Computed values

Compound; Symmetry; System; lab value; Method; Average volume per atom [Å^3/atom]
AgGaP2Se5S; P1; -; -; r²SCAN+D3(BJ); 23
CsCdTlCl6; P312; -1.5% biaxial strain in the (0001) plane; -; rev-vdW-DF2; 35
antiperovskite Sr3PbO; -; +1% biaxial strain in the (110) plane; unstrained Sr3PbO (Pm-3m): volume = 27.32 Å³/atom (diffraction); r²SCAN+rVV10; 28
MgCoNi2C; #123; -; -; DFT-PBEsol; 11